First-principles data

* Ti₄FeCu₃ [P4/mmm]: GGA-PBEsol cell volume per atom 14 A^3/atom
* CsNa2VO4 [I-42m]: PET-MAD-S 1.6 (machine-learned potential) cell volume per atom 17 A^3/atom
* Au6Sn5 [C2/c], +0.75% biaxial strain in the (001) plane: GGA-PBEsol cell volume per atom 22 A^3/atom
* delafossite ScCuO₂ [R3̄m]: vdW-DF-cx cell volume per atom 13 A^3/atom; vs measured: volume 12.75 Å³/atom (diffraction)
* In₆GaP₂Sb₅ [R3m], 1.5 GPa: r²SCAN cell volume per atom 31 A^3/atom
* Ca₅Ga₂P₄ [Cmce]: r²SCAN cell volume per atom 27 A^3/atom
* Fe2AlB2 [Cmmm], spins parallel: MS-B86bl cell volume per atom 9 A^3/atom; vs measured: Fe2AlB2 (Cmmm): volume 9.28 Å³/atom (diffraction)
* Au2CuAsO4 [P1]: r²SCAN cell volume per atom 15 A^3/atom
* HfSn4Se10 [P-3m1], -0.75% biaxial strain in the (0001) plane: rev-vdW-DF2 cell volume per atom 26 A^3/atom
* Ag₃Cd [Pm3̄m]: optPBE-vdW cell volume per atom 19 A^3/atom
* Pt₄Au₂Se₃S₃ [P3m1]: MACE-MPA-0 (machine-learned potential) cell volume per atom 20 A^3/atom
* MoCo₄Al₅ [P4/mmm]: HSE cell volume per atom 12 A^3/atom
* TaNb₇N₄ [P3m1]: HSE12s cell volume per atom 13 A^3/atom
* rocksalt CdTe [Fm3̄m], biaxially strained by -0.75% in the (110) plane: MS-B86bl cell volume per atom 28 A^3/atom; vs measured: unstrained CdTe (F-43m): volume 34.01 Å³/atom (diffraction)
* LaCoH₅ [Immm], 4 GPa: PET-OMat-S (machine-learned potential) cell volume per atom 8 A^3/atom
* La2Au2CuPt3 [Cm]: r²SCAN cell volume per atom 20 A^3/atom